Computed values

HgZnPI (Pmm2), -1% biaxial strain in the (001) plane; DFT (PBEsol); a-axis length 4.069 Å; cell length b 4.383 Å; cell length c 6.233 Å; mass per unit volume 6.330 g/cm3; average nearest-neighbour interatomic distance 2.455 Å; shortest Zn–neighbor distance in the first coordination shell 2.311 Å
Mo₂BiTlO₆ (Pmm2), biaxial ε∥ = -1.5%, (100) plane; r2SCAN+rVV10; a-axis length 4.196 Å; cell length b 7.930 Å; cell length c 3.850 Å; mass per unit volume 9.090 g/cm3; average nearest-neighbour interatomic distance 2.088 Å; shortest O–neighbor distance in the first coordination shell 1.900 Å
SnMgSeTe (P4/mmm); DFT (PBE); a-axis length 4.226 Å; cell length c 6.107 Å; mass per unit volume 5.323 g/cm3; average nearest-neighbour interatomic distance 2.988 Å; shortest Mg–neighbor distance in the first coordination shell 2.988 Å; first-shell Mg bond distance (max.) 3.053 Å
Ga₂Ta₃ (P4/mbm), biaxial ε∥ = -1%, (110) plane; DFT (PBE); a-axis length 6.896 Å; cell length c 3.480 Å; mass per unit volume 13.69 g/cm3; average nearest-neighbour interatomic distance 2.566 Å; shortest Ta–neighbor distance in the first coordination shell 2.596 Å; first-shell Ta bond distance (max.) 2.740 Å
Al₂GaInSe₆ (Cm); r2SCAN meta-GGA; a-axis length 16.82 Å; cell length b 3.804 Å; cell length c 10.76 Å; mass per unit volume 4.174 g/cm3; average nearest-neighbour interatomic distance 2.426 Å; ∠(a, c) of the conventional cell 124.6 °
SnP₃ (tin triphosphide) (R-3m), at 8 gigapascals; DFT (PBE); a-axis length 7.305 Å; cell length c 9.653 Å; mass per unit volume 4.726 g/cm3; average nearest-neighbour interatomic distance 2.329 Å; shortest P–neighbor distance in the first coordination shell 2.238 Å; first-shell P bond distance (max.) 2.238 Å [lab value: SnP3 (R-3m) at ambient pressure: a = 7.367 Å (XRD), density 4.1 g/cm³ (273 K)]
MnK₂S₂ (Ibam), -1.6% [100] uniaxial strain; DFT (PBEsol); a-axis length 6.678 Å; cell length b 12.60 Å; cell length c 6.200 Å; mass per unit volume 2.511 g/cm3; average nearest-neighbour interatomic distance 2.699 Å; shortest S–neighbor distance in the first coordination shell 2.403 Å [lab value: MnK2S2 (Ibam): a = 6.932, b = 12.636, c = 6.179 Å (diffraction, on the paper's own axes)]
Sn₄Ge₃ (C2/m); DFT (PBE); a-axis length 13.54 Å; cell length b 4.360 Å; cell length c 6.716 Å; mass per unit volume 6.407 g/cm3; average nearest-neighbour interatomic distance 2.920 Å; ∠(a, c) of the conventional cell 115.2 °
TiZr₂Pb₃O₉ (Cm), +1.5% [001] uniaxial strain; DFT (PBE); a-axis length 10.19 Å; cell length b 5.820 Å; cell length c 7.279 Å; mass per unit volume 7.666 g/cm3; average nearest-neighbour interatomic distance 2.073 Å; shortest Zr–neighbor distance in the first coordination shell 2.007 Å
InZn₂LiTe₄ (I-42m), at 0.5 gigapascals; DFT (PBE); a-axis length 6.266 Å; cell length c 12.65 Å; mass per unit volume 5.099 g/cm3; average nearest-neighbour interatomic distance 2.701 Å; mean distance d_avg of the 4 nearest atoms from the Te site 2.724 Å
chalcopyrite magnesium silicon nitride, +1.6% [001] uniaxial strain; DFT (PBE); a-axis length 4.600 Å; cell length c 8.211 Å; mass per unit volume 3.074 g/cm3; average nearest-neighbour interatomic distance 1.852 Å; shortest N–neighbor distance in the first coordination shell 1.766 Å; first-shell N bond distance (max.) 1.766 Å [lab value: unstrained MgSiN2 (Pna21): density 3140 kg/m³, or 3.14 g/cm³ (ceramic, 300 K)]
NiPt₃GeSi₃ (Pm), +2% [001] uniaxial strain; r2SCAN meta-GGA; a-axis length 5.489 Å; cell length b 3.531 Å; cell length c 6.092 Å; mass per unit volume 11.26 g/cm3; average nearest-neighbour interatomic distance 2.407 Å; shortest Ge–neighbor distance in the first coordination shell 2.435 Å